crystal & space group & method & remark & bulk modulus [GPa] & measured \\
\hline
LaBiAl2O6 (lanthanum bismuth aluminum oxide) & No. 123 & PET-OMat-S (machine-learned potential) & - & 190 & - \\
Li2NbOsS6 (lithium niobium osmium sulfide) & No. 148 & MACE-MPA-0 (machine-learned potential) & - & 60 & - \\
fcc Fe & No. 225 & PBE & not the ground state & 212 & bulk modulus = 127 GPa (fcc, zero-pressure value from linear pressure fit, synchrotron X-ray diffraction) \\
ScCu2AlO4 (scandium copper aluminum oxide) & No. 164 & SevenNet-l3i5 (machine-learned potential) & - & 148 & - \\
rock-salt SnTe & Fm-3m & PET-OMAD-S (machine-learned potential) & - & 44 & bulk modulus = 43.3 GPa (cubic, single crystal, 250 K, from single-crystal elastic constants) \\
BaPb3S2Se2 & No. 166 & PET-OMAD-S (machine-learned potential) & - & 48 & - \\
InGaSb2 (indium gallium antimonide) & No. 156 & MACE-MPA-0 (machine-learned potential) & - & 44 & - \\
Al4TeSeS2 & P3m1 & MACE-MPA-0+D3(BJ) (machine-learned potential) & - & 29 & - \\
RuCo2PtSi8 (ruthenium cobalt platinum silicide) & No. 10 & MACE-MPA-0 (machine-learned potential) & - & 165 & - \\
MgZn4SSe4 & No. 44 & PET-MAD-S 1.6+D3(BJ) (machine-learned potential) & - & 63 & - \\
fluorite-type PtSn2 & - & PBE & - & 88 & - \\
Nb-Co-Cu compound NbCoCu & No. 74 & PET-OMat-S (machine-learned potential) & - & 179 & - \\
NbP (niobium phosphide) & No. 194 & PBEsol & - & 199 & NbP (I41md): bulk modulus = 207 GPa (synchrotron XRD in a diamond anvil cell) \\
Cr2WMoN4 & P3m1 & PET-OMat-S (machine-learned potential) & - & 287 & - \\
C15 CaAl2 & No. 227 & MACE-MPA-0 (machine-learned potential) & - & 57 & bulk modulus = 47 GPa \\
MgHgTe2 (magnesium mercury telluride) & No. 156 & PBEsol & - & 39 & - \\